{"compound": "rock-salt CaTe", "space_group": "Fm-3m", "experiment": "optical gap 4.1 eV", "method": "r2SCAN+D3(BJ)", "calculated band gap [eV]": 1.90}
{"compound": "MgLi₂In", "space_group": "Fm3̄m", "method": "PET-OMAD-S (machine-learned potential)", "remark": "without LO-TO splitting", "ω_max(Γ) [cm^-1]": 330}